First-principles data

CdHgSTe in R3m, (112̄0)-oriented surface, 8.7 Å slab by GGA-PBEsol => ionization potential (IP) 5.36 eV
CuPt-ordered Ga₀.₅Al₀.₅As, (112̄0)-oriented surface, 14.0 Å slab by GGA-PBEsol => ionization potential (IP) 5.13 eV
PbO in Pmn21, sheet, 2 layers by r²SCAN+rVV10 => ionization potential (IP) 4.87 eV
bismuth(III) sulfide (Bi₂S₃) in R3̄m, sheet, 1-layer-thick film by rev-vdW-DF2 => ionization potential (IP) 6.59 eV
CuPt-ordered In₀.₅Ga₀.₅P in R3m, (112̄0)-oriented surface, 6.0 Å slab by HSE06@PBE => ionization potential (IP) 5.68 eV
yttrium scandium indium nitride YSc₂InN₄ in I4̄m2, (1 0 0)-oriented surface, 11.6 Å slab by GGA-PBEsol => ionization potential (IP) 3.77 eV
rhombohedral bismuth iodide in R3̄, sheet, number of layers: 2 by PBE0@PBE => ionization potential (IP) 7.26 eV [measured: BiI3 (R-3): ionisation energy = 6.3 eV (film, ultraviolet photoelectron spectroscopy)]
InAs, (110) film, about 11 Å thick, with P for the outermost As by GGA-PBE => ionization potential (IP) 5.02 eV
Ge₂SeSnTe₂ in P3m1, (112̄0)-oriented surface, 8.4 Å slab by DFT-LDA => ionization potential (IP) 4.82 eV
GeHSi₃, sheet by HSE06@PBE => ionization potential (IP) 4.74 eV
α-germanium monotelluride, (112̄0)-oriented surface, 22.9 Å slab by GGA-PBEsol => ionization potential (IP) 4.65 eV
indium gallium aluminum arsenide In₂Ga₂AlAs₅ in Cm, (0 1 0)-oriented surface, 4.1 Å slab by SCAN => ionization potential (IP) 5.40 eV